Task: estimate the PBE+D3(BJ) result for MgAl2S2Se2 (R-3m) ((0001) in-plane biaxial strain of -2.4%).
Answer: electron band mass 0.42 m₀

Q: What does PBE give for MgCdSSe (P3m1) (remark: without LO-TO splitting)?
A: The highest-frequency Γ mode without LO–TO splitting is 293 cm^-1.

Q: What does PBE+U give for Mn3Fe2O5 (R-3m)?
A: The magnetization M is 2.3 Bohr magnetons per atom.

Task: estimate the PBE result for L10 MnAl.
Answer: N(E) within ~0.2 eV of E_F 0.542 states/eV per atom, mean carrier speed at the Fermi energy 4.640 10⁵ m/s, electron spin polarization in an energy window around E_F -39.99 %, G_H 82.71 GPa, E_Hill 205.3 GPa and c11 286.1 GPa

Task: estimate the r2SCAN+rVV10 result for TaMoSe4 (P2/m).
Answer: N(E) within ~0.2 eV of E_F 0.513 states/eV per atom

Task: estimate the PBEsol result for Sr2TiRuO6 (P4/mbm).
Answer: N(E) within ~0.4 eV of E_F 0.302 states/eV per atom, electron spin polarization in an energy window around E_F -13.96 % and maximum local spin moment 0.780 μB

Q: What does PBE+D3(BJ) give for a nanosheet of Mo2SeTe3?
A: The unit-cell edge length a is 3.388 Å, the unit-cell edge length b is 6.215 Å, the mean nearest-neighbor separation is 2.654 Å, the thickness d from the bottommost to the topmost atom is 10.43 Å, the shortest bond length from Te to its first coordination sphere is 2.691 Å and the d_max from Te to its first coordination shell is 2.820 Å.

Task: estimate the r2SCAN result for HfTiVN3 (P3m1) ((10-10) in-plane biaxial strain of -0.8%).
Answer: computed E_gap 0.0 eV

Q: What does MACE-MPA-0 (machine-learned potential) give for Sc2BiNiO6 (R3)?
A: The volume per atom is 13 Å3/atom.

Q: What does PBEsol give for InGaAl2O6 (R3)?
A: The formation enthalpy is -2.4 eV per atom.

Task: estimate the PET-MAD-S 1.6 (machine-learned potential) result for K2YTe2F (Cmmm).
Answer: G_H 14.81 GPa, E_Hill 39.07 GPa, Voigt-Reuss-Hill Poisson ratio ν_VRH 0.319, isotropic aggregate V_P 3.775 km/s, aggregate shear-wave velocity V_S 1.946 km/s and Debye temperature derived from elastic moduli 206.0 K

Task: estimate the rVV10 result for Ge5C7 (P3m1) ((0001) in-plane biaxial strain of -3%).
Answer: volume per atom 11 Å3/atom

Q: What does PBEsol give for AgCdN (P63/mmc)?
A: The density is 8.526 g/cm3, the mean nearest-neighbor separation is 2.419 Å, the unit-cell edge length a is 3.817 Å and the average nearest-neighbor distance at the 3-coordinate Cd site is 2.204 Å.

Q: What does PBEsol give for Si5GeSb8 (Pm)?
A: The density is 4.464 g/cm3, the mean nearest-neighbor separation is 2.624 Å, the unit-cell edge length a is 10.80 Å, the unit-cell edge length b is 4.323 Å, the c-axis length is 10.82 Å and the lattice angle β of the conventional cell is 119.1 °.

Task: estimate the rSCAN result for a nanosheet of GeSb2Te4 (uniaxial ΔL/L_0 = +1% along the in-plane direction orthogonal to a shortest lattice vector) (remark: doubtful).
Answer: electron affinity χ 4.3 eV

Task: estimate the PBEsol result for InGaS3 (C2/m).
Answer: computed E_gap 0.3 eV
Experimentally, InGaS3 (P61) has a band gap of 2.73 eV (imaging spectroscopic ellipsometry).

Q: What does PBEsol give for MgCdTe2 (P3m1) ((0001) in-plane biaxial strain of +1.5%)?
A: The minimum optical phonon frequency ω_min at the Γ point (imaginary modes negative) is 31.06 cm^-1.

Q: What does MACE-MPA-0 (machine-learned potential) give for Fe3NiB4 (Cm)?
A: The bulk modulus B_0 is 233 GPa.

Task: estimate the PBE result for CaSnO2Se (Amm2) (10 GPa).
Answer: unit-cell edge length a 5.036 Å and density 5.463 g/cm3

Q: What does PBEsol give for In2GaAlN4 (I-4) ((001) in-plane biaxial strain of -1.5%)?
A: The energy difference ΔE with respect to the unstrained lattice is 3.736 meV per atom and the direction-averaged in-plane stress σ_ip (positive for tension) is -3.041 GPa.

Q: What does PBEsol give for InGaAl2NAs3 (Amm2)?
A: The volume per atom is 20 Å3/atom.

Task: estimate the LDA result for γ-InSe (R3m) (+3% uniaxial strain along [0001], other dimensions held).
Answer: computed min. direct gap 0.226 eV
As measured, unstrained InSe (rhombohedral, R3m) has a smallest direct gap of 1.35 eV.

Q: What does WC give for Cr3Si-type V3Ge?
A: The computed E_gap is 0.0 eV.
In the lab, V3Ge (Pm-3n) shows a band gap of 0 eV (a metal, no gap).

Q: What does BLYP give for Fe3Cu3Sb2 (P-4m2)?
A: The magnetization M is 0.8 Bohr magnetons per atom.